Calculated properties

V7TlO12 (C2/m) by PBE+U → largest spin moment on one atom 1.960 μB
Sr3CoSi2O8 (C2/c) by PBE+U → largest spin moment on one atom 2.760 μB
RbKCrO₃ (Cmce, no. 64) by PBE+U → largest spin moment on one atom 1.920 μB
IrCuF₈ (Imm2, no. 44), under uniaxial strain of -0.75% in the [100] direction by PBEsol → largest spin moment on one atom 1.228 μB, energy relative to the unstrained cell 0.369 meV/atom, uniaxial stress, positive in tension -0.790 GPa
NiSnNb2O8 (C2/m), +1% biaxial strain in the (001) plane by PBE+U → largest spin moment on one atom 1.814 μB
TaRuCoPt (P4mm, no. 99) by MS2 (remark: doubtful) → largest spin moment on one atom 1.454 μB
SrMn₂As₂ (P3̄m1, no. 164), +1.6% equibiaxial strain in (0001) by BLYP → largest spin moment on one atom 4.004 μB; vs experiment: unstrained SrMn2As2 (trigonal CaAl2Si2-type, P-3m1): ordered moment 3.6 μB (for Mn, neutron diffraction)
FeF₂ (P4₂/mnm, no. 136), constrained to the CoF₂ lattice by PBEsol+U → largest spin moment on one atom 3.808 μB; vs experiment: unstrained FeF2 (P42/mnm): ordered moment 4.05 μB (for Fe, at a low temperature)
KLaRu₂O₆ (P4/mmm, no. 123), under uniaxial strain of -2.4% in the [001] direction by PBE (remark: doubtful) → largest spin moment on one atom 0.000 μB
Na₄Mn₄PAs₃ (P4mm, no. 99), +1.6% biaxial (100) strain at constant perpendicular cell length by LDA → largest spin moment on one atom 3.755 μB
FeCl2 (C2/m) by rev-vdW-DF2 (remark: not the ground state) → largest spin moment on one atom 3.442 μB; vs experiment: FeCl2 (hexagonal, R-3m): ordered moment 4.4 μB (for Fe, neutron diffraction)
CePdGa₆ (P4/mmm, no. 123) by PBE → largest spin moment on one atom 0.640 μB
FePb2TaO6 (Fm-3m), -2% biaxial strain in the (111) plane by PBEsol (remark: doubtful) → largest spin moment on one atom 3.903 μB, energy relative to the unstrained cell -43.05 meV/atom; vs experiment: unstrained FePb2TaO6 (alloy, R3m): ordered moment 3.08 μB (for Fe, 10 K, neutron powder diffraction)
Na₃GdBr₆ (R3, no. 146) by HSEsol → largest spin moment on one atom 6.870 μB
Cs₂Ti₃MnO₉ (C2/m, no. 12) by r2SCAN → largest spin moment on one atom 2.860 μB
NbNi12Ga3 (P4/mmm) by PBE → largest spin moment on one atom 0.300 μB
CoRh₂O₄ (Fd3̄m, no. 227) by r2SCAN → largest spin moment on one atom 2.580 μB; vs experiment: ordered moment 3.11 μB (for Co, at 4 K, by neutron diffraction, on a powder)
NaPdFeF6 (P42nm) by r2SCAN → largest spin moment on one atom 4.240 μB
NaFeO2 (C2/m), +1% biaxial strain in the (100) plane by WC+U → largest spin moment on one atom 4.168 μB; vs experiment: unstrained NaFeO2 (β, Pna21): ordered moment 4.2 μB (for Fe, 290 K)
NiClI, sheet, +0.5% biaxial strain in its plane by HSE03 → largest spin moment on one atom 1.533 μB
Co₂HfWO₈ (Amm2, no. 38) by PBE (remark: not the ground state) → largest spin moment on one atom 2.660 μB
SrMnSiO4 (P212121) by PBE+U → largest spin moment on one atom 4.600 μB
V2Sb2Fe2O9 (P21/c) by PBE+U → largest spin moment on one atom 4.290 μB
Li₂CoMn₃O₈ (R3m, no. 160), -0.5% equibiaxial strain in (0001) by PBEsol+U → largest spin moment on one atom 3.021 μB